First-principles data

HSE06 hybrid DFT gives tetragonal Ca₂FeNPt [No. 123] a volume per atom of 18 A^3/atom.

HSE06+D3(BJ) gives monoclinic Pt₂S₂Se₄Ti [No. 12] a calculated E_gap of 0.5 eV.

optB88-vdW predicts that orthorhombic ClGeI [No. 62] (constrained to the SnClI lattice) has a calculated minimum vertical band gap of 2.241 eV.

r2SCAN+SOC gives LaMo2Si2C [P4/mmm] a formation energy of -0.5 eV per atom.

r2SCAN meta-GGA predicts that monoclinic Al₂CuSiSr [No. 5] has a D(E) averaged from about 0.4 eV below to about 0.4 eV above EF of 0.220 states/eV per atom and a Γ-point frequency of the computational cell's topmost phonon branch of 377.9 cm-1.

MACE-MPA-0 (machine-learned potential) predicts that rhombohedral BiRbSeTe [No. 160] has a formation energy of -0.7 eV per atom.

r2SCAN meta-GGA gives hexagonal Ga₂Hf₆Ni [No. 189] a volume per atom of 19 A^3/atom.

PBEsol+D3(BJ) predicts that Mg2SiO4 [P-3m1] has a calculated minimum vertical band gap of 4.820 eV. When Mg2SiO4 (forsterite, Pnma) is measured, the optical gap is 7.5 eV (single crystal, onset of absorption, possibly excitonic, band gap may be higher, optical transmission).

GGA-PBEsol predicts that cubic AsGa has an isotropic shear modulus μ (Hill approximation) of 43.24 GPa, a Hill-averaged Young's modulus of 107.5 GPa, a C11 of 109.7 GPa, a C12 of 49.57 GPa and a C44 of 55.18 GPa. As measured, it has a shear modulus of 46.6 GPa, a Young's modulus of 116 GPa, a C11 of 121.1 GPa, a C12 of 53.72 GPa (zincblende, single crystal, 298 K, adiabatic) and a C44 of 59.5 GPa (298 K).

HSE06 hybrid DFT gives orthorhombic CoIn₂Ir₃Zr₂ [No. 21] a D(E) averaged from about 0.2 eV below to about 0.2 eV above EF of 0.203 states/eV per atom.

SCAN predicts that CaSrSeTe [R3m] has an electron effective mass m* of 0.38 mₑ.

optB86b-vdW gives 3R-WS2 [R3m] (remark: without LO-TO splitting) a maximum zone-center phonon frequency (no LO-TO splitting) of 428 cm-1. As measured, WS2 (P63/mmc) has a highest zone-centre phonon of 438.3 cm⁻¹ (powder, 300 K, infrared reflectance).